r2SCAN gives GaIn6P4As3 (R3m) a volume of 26.1 Å³/atom.
HISS predicts that CuMnAu4 (P2/m) has a volume of 16.5 Å³/atom.
PBEsol predicts that AlTlS2 (I-4m2) has a volume of 22.3 Å³/atom.
PBEsol gives LiScCaS3 (C2/m) a volume of 18.8 Å³/atom.
HSE12s gives Ga2InRu6Nb3 (Immm) a volume of 14.8 Å³/atom.
BEEF-vdW gives PdNiGa (P4/nmm) a volume of 14.1 Å³/atom.
vdW-DF3-opt1 predicts that SiSSe (C2/m) (remark: doubtful: it relaxed to a cell whose proportions differ from the given one's by over 8%) has a volume of 25.6 Å³/atom.
r2SCAN gives Zn3Pb2S3Se2 (R3m) a volume of 25.9 Å³/atom.
PET-MAD-S 1.6 (machine-learned potential) predicts that Cu4TiMg (F-43m) has a volume of 13.5 Å³/atom.
HSE06 predicts that Co10SiGe (C2/m) has a volume of 11.8 Å³/atom.
MACE-MPA-0 (machine-learned potential) gives VNb2C2 (R-3m) a volume of 12.1 Å³/atom.
r2SCAN predicts that CaRb2BrClI2 (Immm) has a volume of 40.4 Å³/atom.
r2SCAN+D3(BJ)-ATM+SOC gives TlLa2MgN (P4/mmm) a volume of 23.6 Å³/atom.
PBEsol+D3(BJ) predicts that GaKSi (P-6m2) has a volume of 25.7 Å³/atom.
r2SCAN gives Ti2LaGe4 (I4/mmm) a volume of 18.7 Å³/atom.
Experimentally, unstrained MgGeO3 (C2/c) has a volume of 10.88 Å³/atom (293 K, diffraction). PET-MAD-S 1.6+D3(BJ) (machine-learned potential) gives post-perovskite MgGeO3 (Cmcm) (-2% biaxial strain in the (010) plane) a volume of 8.7 Å³/atom.